Calculated properties

Measurements on MnS (α, Fm-3m) find an ordered moment of 5 μB (for Mn, 4.2 K). manganese monosulfide (MnS) [R-3m, #166] was studied in GGA-PBEsol, where its largest spin moment on one atom equals 4.043 μB. When MnBi2Te4 (R-3m) is measured, the ordered moment is 4.04 μB (for Mn, 10 K, neutron powder diffraction). Within PBE+rVV10L+U, manganese bismuth telluride (MnBi2Te4) [R-3m, #166] is found to have a largest spin moment on one atom of 4.536 μB.